Simulation summary

Q: What does DFT-r2SCAN give for an AgPAsI(110) slab in Pmm2 (11.0 Å thin film) (remark: doubtful: the gap is so narrow that the bands may be crossed or inverted)?
A: The computed smallest direct gap is 0.390 eV.

Task: estimate the PBE+D3 result for cesium tin(IV) iodide double perovskite.
Answer: computed smallest direct gap 0.159 eV

Q: What does TPSS give for the (101) surface of Hf2N2O in I4/mmm (3.7 Å film)?
A: The computed smallest direct gap is 3.522 eV.

Measurements on bulk ZnGeN2 (orthorhombic, Pna21) find a band gap of 3.3 eV.
Q: What does DFT-PBE give for a zinc germanium nitride(11-20) slab in P3m1 (9.6 Å thin film) (remark: doubtful: the gap is so narrow that the bands may be crossed or inverted)?
A: The computed smallest direct gap is 0.050 eV.

Q: What does PBE0@PBE give for a sheet of 1T-HfS2 in P-3m1 (2 layers)?
A: The computed smallest direct gap is 3.738 eV.

Experimentally, bulk SnS2 (P-3m1) has a smallest direct gap of 2.88 eV (optical measurement).
Q: What does rVV10 give for an atomically thin sheet of 2H-tin disulfide in P-3m1 (2 layers thick)?
A: The computed smallest direct gap is 1.558 eV.

Q: What does DFT-PBE give for an ordered Ge0.75Si0.25(010) slab in Imm2 (19.6 Å layer with hydrogen surface passivation)?
A: The computed smallest direct gap is 0.293 eV.

Task: estimate the HSE06@PBE result for HfSiO4 in P63mc.
Answer: computed smallest direct gap 6.397 eV

Task: estimate the HSE06@PBE result for an ordered Ge0.5Sn0.5O2(001) slab in P2_1/c (10.3 Å thin film).
Answer: computed smallest direct gap 2.685 eV

Experimentally, GeBi2Te4 (R-3m) has an optical gap of 0.23 eV (298 K).
Q: What does DFT-r2SCAN give for GeBi2Te4 in R-3m?
A: The computed smallest direct gap is 0.744 eV.

Q: What does PBEsol+D3(BJ) give for the (100) surface of Ga2AlP3 in I-4m2 (7.7 Å film)?
A: The computed smallest direct gap is 1.734 eV.

Q: What does HSE06@PBE give for a Zn3MgS2Se2(11-20) slab in P3m1 (5.9 Å thin film)?
A: The computed smallest direct gap is 3.564 eV.

Task: estimate the DFT-PBE result for a 2H-NbLiS2(11-20) slab (8.4 Å thin film) (remark: doubtful: the gap is so narrow that the bands may be crossed or inverted).
Answer: computed smallest direct gap 0.148 eV

Task: estimate the DFT-HSE06 result for ordered Mg0.5Zn0.5Se in P6_3mc.
Answer: computed smallest direct gap 2.640 eV

Q: What does DFT-PBEsol give for a Ga3In2As4Sb(11-20) slab in R3m (8.4 Å thin film)?
A: The computed smallest direct gap is 0.968 eV.

Task: estimate the WC result for a Ga2InP3(010) slab in Imm2 (5.9 Å thin film).
Answer: computed smallest direct gap 0.822 eV